{"formula": "beta-tin Si", "sg": "I4_1/amd, No. 141", "xc": "DFT (PBEsol)", "lattice constant a [Å]": 4.811, "lattice constant c [Å]": 2.594, "density [g/cm³]": 3.107, "mean distance to the nearest neighbour [Å]": 2.491, "mean distance from Si to its 6 nearest neighbours [Å]": 2.526, "expt.": "Si (phase not stated): density 2.33 g/cm³ (p+ diffused layer)"}
{"formula": "rhombohedral Ga5AlN5P", "sg": "R3, No. 146", "case": "Sn_Ga (site 2 of 3), substituted fraction x = 1/10", "xc": "DFT (PBEsol)", "lattice constant a [Å]": 5.718, "lattice constant c [Å]": 16.27, "mean distance from the doped site to its 4 nearest neighbours [Å]": 2.225, "change in volume per atom [%]": 3.190}
{"formula": "triclinic lithium silver chloride (LiAg4Cl5)", "sg": "P-1, No. 2", "xc": "DFT (PBE)", "lattice constant a [Å]": 3.891, "lattice constant b [Å]": 6.791, "lattice constant c [Å]": 8.776, "density [g/cm³]": 4.818, "mean distance to the nearest neighbour [Å]": 2.721, "mean distance from Li to its 6 nearest neighbours [Å]": 2.671}
{"formula": "orthorhombic titanium silicide (TiSi)", "sg": "Pnma, No. 62", "case": "+2.4% biaxial strain in the (100) plane", "xc": "DFT (PBE)", "lattice constant a [Å]": 6.399, "lattice constant b [Å]": 3.738, "lattice constant c [Å]": 5.131, "expt.": "TiSi (Pnma): a = 6.55, b = 3.64, c = 4.99 Å (published cell of synthetic TiSi, on the paper's own axes)"}
{"formula": "orthorhombic WMo intermetallic", "sg": "Cmme, No. 67", "case": "-1.6% biaxial strain in the (001) plane ({110} of the parent cubic lattice)", "xc": "DFT (PBEsol)", "lattice constant a [Å]": 3.089, "lattice constant b [Å]": 4.374, "lattice constant c [Å]": 9.007}
{"formula": "orthorhombic TaNbAsP", "sg": "Imm2, No. 44", "case": "Ge_As, substituted fraction x = 1/9", "xc": "DFT (r2SCAN)", "lattice constant a [Å]": 3.367, "lattice constant b [Å]": 3.418, "lattice constant c [Å]": 11.57, "mean distance from the doped site to its 6 nearest neighbours [Å]": 2.615, "change in volume per atom [%]": 0.074}
{"formula": "tetragonal copper thallium selenide (Cu2TlSe2)", "sg": "I4/mmm, No. 139", "xc": "DFT (PBEsol)", "lattice constant a [Å]": 3.778, "lattice constant c [Å]": 14.14, "density [g/cm³]": 8.055, "mean distance to the nearest neighbour [Å]": 2.615, "shortest distance between two atoms [Å]": 2.435, "expt.": "a = 3.852 Å (X-ray diffraction)"}
{"formula": "trigonal bismuth selenide (Bi2Se)", "sg": "P-3m1, No. 164", "xc": "rev-vdW-DF2", "lattice constant a [Å]": 4.217, "lattice constant c [Å]": 24.24}
{"formula": "Bi2Te3", "case": "sheet", "xc": "DFT (PBEsol)", "lattice constant a [Å]": 4.337, "height between the outermost atoms [Å]": 7.505}
{"formula": "tetragonal Cd3S2Se", "sg": "I4/mmm, No. 139", "case": "As_S, 10% As-doped", "xc": "DFT (r2SCAN)", "lattice constant a [Å]": 3.933, "lattice constant c [Å]": 16.63, "mean distance from the doped site to its 6 nearest neighbours [Å]": 2.784, "change in volume per atom [%]": 0.789}
{"formula": "MgCdZnTe3", "sg": "Imm2", "xc": "DFT (LDA)", "lattice constant a [Å]": 4.414, "lattice constant b [Å]": 4.403, "lattice constant c [Å]": 18.91, "density [g/cm³]": 5.286, "mean distance to the nearest neighbour [Å]": 2.686, "mean distance from Zn to its 4 nearest neighbours [Å]": 2.626}
{"formula": "orthorhombic hafnium titanium oxide (HfTiO4)", "sg": "P2_12_12, No. 18", "case": "F_O (next to 2 Hf and 1 Ti), 6.25% F-doped", "xc": "DFT (PBEsol)", "lattice constant a [Å]": 4.709, "lattice constant b [Å]": 5.118, "lattice constant c [Å]": 5.652, "mean distance from the doped site to its 3 nearest neighbours [Å]": 2.177, "change in volume per atom [%]": 1.272}
{"formula": "cinnabar-type HgO", "case": "Cl_O, -0.75% biaxial strain in the (0001) plane, 1/12 doping", "xc": "PBE+D3(BJ)", "lattice constant a [Å]": 3.622, "lattice constant c [Å]": 9.043, "mean distance from the doped site to its 2 nearest neighbours [Å]": 2.535, "change in volume per atom [%]": 1.999}
{"formula": "half-Heusler ScNiSb", "case": "Ir_Ni, substituted fraction x = 1/8", "xc": "DFT (PBE)", "lattice constant a [Å]": 6.156, "mean distance from the doped site to its 8 nearest neighbours [Å]": 2.702, "change in volume per atom [%]": 1.827}
{"formula": "rock-salt NiO", "case": "F_O, substituted fraction x = 1/16", "xc": "DFT (PBEsol)", "remark": "doubtful: the cells may be in different spin or electronic states, so their differences needn't come from the stated change", "lattice constant a [Å]": 4.136, "mean distance from the doped site to its 6 nearest neighbours [Å]": 2.150, "change in volume per atom [%]": 3.115}
{"formula": "Heusler VCo2Si", "xc": "DFT (PBE)", "lattice constant a [Å]": 5.670, "density [g/cm³]": 7.176, "mean distance to the nearest neighbour [Å]": 2.455, "shortest distance between two atoms [Å]": 2.455, "expt.": "a = 5.659 Å"}
{"formula": "orthorhombic tridymite (SiO2)", "sg": "C222_1, No. 20", "xc": "DFT (PBE)", "lattice constant a [Å]": 5.045, "lattice constant b [Å]": 8.924, "lattice constant c [Å]": 8.379, "density [g/cm³]": 2.116, "mean distance to the nearest neighbour [Å]": 1.620, "shortest distance between two atoms [Å]": 1.616, "expt.": "a = 5.034, b = 8.755, c = 8.212 Å (diffraction, on the paper's own axes), density 2.26 g/cm³ (α-tridymite)"}
{"formula": "monoclinic Ge2Si3", "sg": "C2/m, No. 12", "case": "B_Si (next to 4 Ge), substituted fraction x = 1/18", "xc": "DFT (PBEsol)", "lattice constant a [Å]": 6.698, "lattice constant b [Å]": 3.869, "lattice constant c [Å]": 15.91, "mean distance from the doped site to its 4 nearest neighbours [Å]": 2.117, "change in volume per atom [%]": -2.817}
{"formula": "trigonal gallium aluminum antimonide (GaAl2Sb3)", "sg": "P3m1, No. 156", "xc": "DFT (r2SCAN)", "lattice constant a [Å]": 4.347, "lattice constant c [Å]": 21.51}
{"formula": "orthorhombic vanadium molybdenum cobalt silicide (VMoCo2Si2)", "sg": "Pmn2_1, No. 31", "xc": "DFT (PBEsol)", "lattice constant a [Å]": 3.528, "lattice constant b [Å]": 5.975, "lattice constant c [Å]": 6.821, "density [g/cm³]": 7.412, "mean distance to the nearest neighbour [Å]": 2.321, "shortest distance between two atoms [Å]": 2.221}
{"formula": "A15 Mo3Si", "sg": "Pm-3n, No. 223", "xc": "DFT (PBE)", "lattice constant a [Å]": 4.908, "expt.": "a = 4.89 Å (cubic)"}
{"formula": "TiO2(B)", "sg": "C2/m, No. 12", "xc": "DFT (PBEsol)", "lattice constant a [Å]": 12.19, "lattice constant b [Å]": 3.739, "lattice constant c [Å]": 6.540, "density [g/cm³]": 3.722, "mean distance to the nearest neighbour [Å]": 1.854, "β of the conventional cell [°]": 107.0, "expt.": "a = 12.197, b = 3.754, c = 6.535 Å (on the paper's own axes), density 3.73 g/cm³ (TiO2(B), monoclinic)"}
{"formula": "delafossite CuInO2", "sg": "R-3m", "case": "Cd substituting for Cu, 1 in 7", "xc": "DFT (PBE)", "lattice constant a [Å]": 3.368, "lattice constant c [Å]": 17.81, "mean distance from the doped site to its 2 nearest neighbours [Å]": 2.137, "change in volume per atom [%]": 2.293}
{"formula": "cuprite (Cu2O)", "xc": "DFT (PBEsol)", "lattice constant a [Å]": 4.223, "density [g/cm³]": 6.312, "mean distance to the nearest neighbour [Å]": 1.828, "shortest distance between two atoms [Å]": 1.828, "expt.": "a = 4.27 Å (cubic, 300 K), density 6.1 g/cm³"}